Computed values

PBE+D3(BJ) predicts that TaW₂MoS₈ [P3m1] has an a-axis lattice constant of 3.190 Å, a c lattice constant of 24.09 Å, a density ρ of 7.049 g/cc and an average nearest-neighbor distance ⟨d_NN⟩ of 2.420 Å. DFT-PBEsol predicts that wurtzite MgTe [P6₃mc] has an a-axis lattice constant of 4.558 Å, a c lattice constant of 7.408 Å, a density ρ of 3.784 g/cc, an average nearest-neighbor distance ⟨d_NN⟩ of 2.786 Å, a minimum distance from Mg to its nearest neighbors of 2.786 Å and a maximum distance from Mg to its first-shell neighbors of 2.791 Å. Experiment gives MgTe (P63mc) a = 4.54, c = 7.39 Å (wurtzite, 298 K) and a density of 3.85 g/cm³ (wurtzite). DFT-PBEsol predicts that AlVC₂ [P3m1] (+1% uniaxial strain along [0001]) has an a-axis lattice constant of 3.339 Å, a c lattice constant of 13.05 Å, a density ρ of 4.031 g/cc, an average nearest-neighbor distance ⟨d_NN⟩ of 1.962 Å, a minimum distance from C to its nearest neighbors of 1.900 Å and a maximum distance from C to its first-shell neighbors of 2.185 Å. PBE+D3(BJ) predicts that Ga₃TeSe₂ [Cm] (-1.2% biaxial strain in the (001) plane) has an a-axis lattice constant of 16.09 Å, a cell parameter along the b axis of 3.841 Å, a c lattice constant of 12.16 Å, a density ρ of 5.304 g/cc, an average nearest-neighbor distance ⟨d_NN⟩ of 2.484 Å and a minimum distance from Ga to its nearest neighbors of 2.430 Å. DFT-r2SCAN predicts that antifluorite Li₂Te (at 1 GPa) has an a-axis lattice constant of 6.423 Å, a density ρ of 3.547 g/cc, an average nearest-neighbor distance ⟨d_NN⟩ of 2.781 Å, a minimum distance from Li to its nearest neighbors of 2.781 Å, a maximum distance from Li to its first-shell neighbors of 2.781 Å and a ΔV/V_0 of -3.506 %. In the lab, Li2Te (fluorite, Fm-3m) at ambient pressure shows a = 6.5 Å (X-ray diffraction) and a density of 3.39 g/cm³ (X-ray). PBE+D3(BJ) predicts that ordered W₀.₅Mo₀.₅Te₂ [P6̄m2] has an a-axis lattice constant of 3.497 Å, a c lattice constant of 13.71 Å, a density ρ of 9.037 g/cc and an average nearest-neighbor distance ⟨d_NN⟩ of 2.720 Å. rev-vdW-DF2 gives Si₄C₃Ge [Pmm2] (at 2 GPa) an a-axis lattice constant of 2.812 Å, a cell parameter along the b axis of 3.016 Å, a c lattice constant of 12.63 Å, a density ρ of 3.426 g/cc, an average nearest-neighbor distance ⟨d_NN⟩ of 1.961 Å and a minimum distance from Si to its nearest neighbors of 1.823 Å. DFT-PBE predicts that BaCaHf₂O₆ [P4/mmm] (at 6 GPa) has an a-axis lattice constant of 5.817 Å, a c lattice constant of 4.108 Å, a density ρ of 7.529 g/cc, an average nearest-neighbor distance ⟨d_NN⟩ of 2.223 Å, a minimum distance from O to its nearest neighbors of 2.054 Å and a maximum distance from O to its first-shell neighbors of 2.057 Å. DFT-PBEsol gives RuNiSi₄ [R3̄m] (at 5 GPa) an a-axis lattice constant of 3.821 Å, a c lattice constant of 19.24 Å, a density ρ of 5.572 g/cc, an average nearest-neighbor distance ⟨d_NN⟩ of 2.328 Å, a minimum distance from Ni to its nearest neighbors of 2.301 Å and a maximum distance from Ni to its first-shell neighbors of 2.340 Å. DFT-PBE gives Er3Mn8B6 [Fmmm] an a-axis lattice constant of 5.108 Å, a cell parameter along the b axis of 9.236 Å and a c lattice constant of 17.17 Å. PBE+D3(BJ) gives BiSb₃Te₆ [R3m] an a-axis lattice constant of 4.301 Å, a c lattice constant of 59.66 Å, a density ρ of 6.983 g/cc and an average nearest-neighbor distance ⟨d_NN⟩ of 3.049 Å. DFT-PBE gives PrCrGe₃ [P6₃/mmc] an a-axis lattice constant of 6.179 Å and a c lattice constant of 5.748 Å. Experimentally, PrCrGe3 (P63/mmc) has a = 6.142, c = 5.704 Å (295 K, diffraction).